Q: What does PET-OMAD-S+D3(BJ) (machine-learned potential) give for ordered W₀.₅Mo₀.₅Se₂ [Pmma]?
A: The volume per atom is 18.7 Å3/atom.

Task: estimate the r2SCAN result for rock-salt ScN [Fm-3m].
Answer: volume per atom 11.4 Å3/atom
Experiment gives it a volume of 11.39 Å³/atom (diffraction).

Task: estimate the LDA result for an ordered Hg₀.₆Zn₀.₄Se₀.₄Te₀.₆(112̄0) slab [R3m] (film 6.7 angstroms in thickness).
Answer: ionization potential 5.40 eV

Q: What does rSCAN give for a nanosheet of epsilon-InSe [P6̄m2] (2L)?
A: The orientationally averaged effective hole mass (harmonic average) is 2.325 m₀.

Task: estimate the LDA result for an ordered FeSe₀.₅Te₀.₅(100) slab [Pmmn] (film 3.9 angstroms in thickness).
Answer: density of states N(E) averaged over approximately EF ± 0.2 eV 1.014 states/eV per atom, spin polarisation near the Fermi level -31.42 % and maximum spin magnetic moment on a single atom 1.022 μB

Q: What does r2SCAN give for Cu substituting for Mn in KMn2As2 [I4/mmm] (1 in 10)?
A: The density of states N(E) averaged over approximately EF ± 0.4 eV is 0.463 states/eV per atom, the spin polarisation near the Fermi level is 8.14 %, the total magnetic moment per cell is 2.375 μB and the maximum spin magnetic moment on a single atom is 3.654 μB.

Q: What does PBE+D3(BJ) give for CsK3Ag2Bi2 [Pm] (remark: doubtful)?
A: The orientationally averaged effective hole mass (harmonic average) is 1.431 m₀.

Q: What does WC give for a neutral S vacancy defect (VS) (3-fold site) in a sheet of ordered Sc₂S₁.₅Se₁.₅ (periodic cell with 20 atoms) (remark: doubtful)?
A: The total magnetic moment per cell is 0.225 μB and the maximum spin magnetic moment on a single atom is 0.106 μB.

Task: estimate the PBE result for a SnPb₄Se₃Te₂(112̄0) slab [R3m] (film 4.5 angstroms in thickness).
Answer: ionization potential 4.80 eV

Q: What does rVV10 give for ordered Sn₀.₅Ge₀.₅Sb₂Se₂Te₂ [Cm]?
A: The mean interlayer d-spacing is 13.59 Å.

Q: What does HSE06@PBE give for B8P3N5 [Cm]?
A: The calculated bandgap is 2.00 eV.

Task: estimate the PBE result for Pt4SiGe3 [Pm] (remark: doubtful: it includes the strain energy of another functional's geometry).
Answer: ΔEf -0.48 eV atom⁻¹